* α-LiBO2: AM05 average volume per atom 9.8 Å³ per atom; vs observed: volume = 9.26 Å³/atom (diffraction)
* La2ZrS5 [Pnma, orthorhombic]: optB86b-vdW a-axis length 11.399 Å, lattice constant b 8.231 Å, c 7.367 Å; vs observed: a = 11.478, b = 8.201, c = 7.38 Å (100 K, diffraction, on the paper's own axes)
* rock-salt KI: HSE06+D3 elastic stiffness constant C33 40.1 GPa, elastic stiffness constant C44 3.4 GPa, elastic stiffness constant C66 3.4 GPa; vs observed: C44 = 3.7 GPa (295 K)
* K3SbS4 [Cmc21]: LAK a-axis length 10.693 Å, lattice constant b 11.388 Å, c 7.697 Å; vs observed: a = 10.731, b = 11.279, c = 7.709 Å (powder, 295 K, synchrotron X-ray diffraction, on the paper's own axes)